Simulation summary

LaTlSe2 (space group #166) (start: r²SCAN) was studied in GW (G0W0@r2SCAN), where its calculated bandgap equals 2.4 eV. Within DFT-HSE06, Au3Ge2Si3P6 (space group #217) is found to have a calculated bandgap of 0.7 eV. Ga4As4H4IBr3 (space group #6) was studied in DFT-HSE06, where its calculated bandgap equals 1.6 eV. PdHgCs2F6 (space group #225) was studied in DFT-r2SCAN, where its calculated bandgap equals 0.9 eV. Mg6ZnBe5Si6O24 (space group P1) was studied in DFT-HSE06, where its calculated bandgap equals 6.5 eV. Within DFT-HSE06, Sn2GeTe3 (space group P3m1) is found to have a calculated bandgap of 0.6 eV. Within DFT-HSE06, Al2SbAs (space group #122) is found to have a calculated bandgap of 1.8 eV. Au2TeI6 (space group #15) was studied in DFT-HSE06, where its calculated bandgap equals 1.7 eV. HgCaO2 (space group #166) was studied in DFT-HSE06, where its calculated bandgap equals 3.8 eV. Within an optimally tuned hybrid with spin-orbit coupling, K2MgSiTe4 (space group I-42m) is found to have a calculated bandgap of 2.4 eV. As measured, AgGa0.5In0.5Te2 (alloy, I-42d) has a band gap of 1.12 eV (film, 295 K, optical absorption edge). Within DFT-HSE06, GaInAg2Te4 (space group #82) is found to have a calculated bandgap of 1.1 eV. Within optB88-vdW, InBiTe (space group #62) is found to have a calculated bandgap of 0.4 eV. Within DFT-r2SCAN, RbSbF4 (space group #40) is found to have a calculated bandgap of 5.1 eV. Ni3NaK2H9 (space group #166) was studied in DFT-HSE06, where its calculated bandgap equals 2.8 eV. Within DFT-r2SCAN, Ta2TiLa2Ba2O12 (space group #148) is found to have a calculated bandgap of 3.5 eV. AuCuAs2Te2 (space group #14) was studied in DFT-HSE06, where its calculated bandgap equals 0.6 eV. Within DFT-r2SCAN, Pt6Zr3Y2Sb6 (space group #8) is found to have a calculated bandgap of 0.8 eV. Within DFT-HSE06, RbBiO2 (space group Pbcn) is found to have a calculated bandgap of 3.8 eV. Within DD-r2SCANH with spin-orbit coupling, Zn2MgSe3 (space group #9) is found to have a calculated bandgap of 3.2 eV. When Sc2Se3 (Fddd) is measured, the band gap is 2.13 eV. Sc2Se3 (space group #167) was studied in DFT-r2SCAN, where its calculated bandgap equals 1.4 eV. Within DD-r2SCANH with spin-orbit coupling, CdMg5S6 (space group #12) is found to have a calculated bandgap of 3.8 eV. Within DFT-HSE06, ScIn3S6 (space group R3) is found to have a calculated bandgap of 2.3 eV. MgN2O6 (space group #205) was studied in DFT-HSE06, where its calculated bandgap equals 6.0 eV. Within DFT-r2SCAN, Au3Ir2La (space group #191) is found to have a calculated bandgap of 0.0 eV. In2CuAsS2 (space group #119) was studied in DFT-HSE06, where its calculated bandgap equals 0.6 eV. In the lab, RhNaO2 (R-3m) shows a band gap of 1.8 eV (298 K, UV-vis diffuse reflectance). O3-RhNaO2 was studied in DFT-HSE06, where its calculated bandgap equals 3.2 eV. In the lab, BiYO3 (defective fluorite-type cubic, Fm-3m) shows a smallest direct gap of 3.6 eV (film, spectroscopic ellipsometry and optical transmission). Within HSE06+D3, BiYO3 (space group #62) is found to have a calculated bandgap of 3.7 eV. CoSrN (space group #123) was studied in DFT-HSE06, where its calculated bandgap equals 0.8 eV. Within DFT-HSE06, SnAl4GeSb4 (space group #160) is found to have a calculated bandgap of 1.0 eV. Within DFT-HSE06, ZrPb2GeO6 (space group #160) is found to have a calculated bandgap of 3.9 eV. Zn4Al4Sb3AsTe4 (space group Pm) was studied in DFT-HSE06, where its calculated bandgap equals 2.0 eV. Within DFT-HSE06, Hf3Zr4SiO16 (space group P-42m) is found to have a calculated bandgap of 5.7 eV.